Computed values

| Formula | Space group | Case | Theory | Result | measured |
|---|---|---|---|---|---|
| Al2O3 | R-3, no. 148 | - | DFT-r2SCAN | formation energy -3.22 eV/atom | Al2O3 (rhombohedral, R-3c): formation enthalpy = -1675.7 kJ/mol (298 K) |
| CoMgB4 | Cmmm, no. 65 | spin-orbit: if heavy | isotropic Eliashberg theory in r2SCAN | superconducting critical temperature T_c from the isotropic Eliashberg equations 0.0 K | - |
| SnMgAg2S4 | I-42m, no. 121 | bands: hse06, direction: fastest, kelvin: 300, field: 100, length: 50 | ensemble Monte Carlo (on r2SCAN's valleys corrected by HSE06) | average electron velocity over the first 50 nm at 100 kV/cm 2.05 10⁷ cm/s; Monte Carlo electron mobility along the field 530 cm² V⁻¹ s⁻¹ | - |
| MgRhIn | P42/mmc | (112) surface | DFT-r2SCAN | work function 4.05 eV | - |
| CaGaO4B | Ccc2, no. 37 | - | DFT-r2SCAN | net spin moment 0.00 μB/atom | - |
| ZnCl2 | P-3m1 | - | HSE06+D3 | V/N 20.7 Å3/atom | ZnCl2 (P21/c): volume = 25.33 Å³/atom (diffraction) |
| Al2Ti2SnSi2O13 | P312 | temperature: 300 | Boltzmann equation in r2SCAN | avg. lattice thermal conductivity (LTC) at 300 K with the r2SCAN meta-GGA 14.4 W/mK; smallest principal value of the lattice thermal conductivity tensor at 300 K from the Boltzmann transport equation with r²SCAN 10.84 W/mK; max-to-min anisotropy ratio of the phonon thermal conductivity at 300 K from r²SCAN BTE calculations 1.50; r2SCAN BTE mode-averaged phonon linewidth normalized by frequency at 300 K 1.10 %; proportion of κ_L due to wave-like phonon tunnelling at 300 K (Boltzmann equation, r2SCAN) 3.00 % | - |
| W7O26P2 | P321, no. 150 | - | r2SCAN+U | incompressibility 43 GPa | - |
| SnGeSe2 | R3m, no. 160 | - | DFT-HSE06 | net spin moment 0.00 μB/atom | - |
| MoMgPb2O6 | Fm-3m, no. 225 | - | r2SCAN+U | ρ_calc 8.32 g/cm^3; formation energy ΔE_cp relative to the most competing phases 58 meV per atom | - |
| Si13C14P | R3, no. 146 | (3-1-24) slab | DFT-r2SCAN | γ_surf 3.19 J/m² | - |
| HgTaO3 | P41212 | temperature: 300 | Boltzmann equation in r2SCAN | avg. lattice thermal conductivity (LTC) at 300 K with the r2SCAN meta-GGA 1.79 W/mK; smallest principal value of the lattice thermal conductivity tensor at 300 K from the Boltzmann transport equation with r²SCAN 1.62 W/mK; max-to-min anisotropy ratio of the phonon thermal conductivity at 300 K from r²SCAN BTE calculations 1.33; mode-averaged phonon linewidth normalized by frequency at 300 K with the r2SCAN meta-GGA 2.9 %; proportion of κ_L due to wave-like phonon tunnelling at 300 K (Boltzmann equation, r2SCAN) 33.12 % | - |
| GaTlO2 | C2, no. 5 | - | r2SCAN+rVV10 | formation energy -1.61 eV/atom | - |
| orthorhombic Sr2SiO4 | - | - | DFT-r2SCAN | formation energy -3.29 eV/atom | formation enthalpy = -2270.5 kJ/mol (298 K) |
| TaTiLa2O3N3 | Pc, no. 7 | - | DFT-r2SCAN | net spin moment 0.00 μB/atom | - |
| wurtzite AlN | - | - | DFT-r2SCAN | ρ_calc 3.27 g/cm^3; formation energy ΔE_cp relative to the most competing phases -1623 meV per atom; E_coh per atom 5.82 eV/atom | density = 3.27 g/cm³ (cph, from lattice parameter), cohesive energy = 266.96 kcal/mol, or 5.7883 eV per atom (enthalpy of atomisation at 298.15 K) |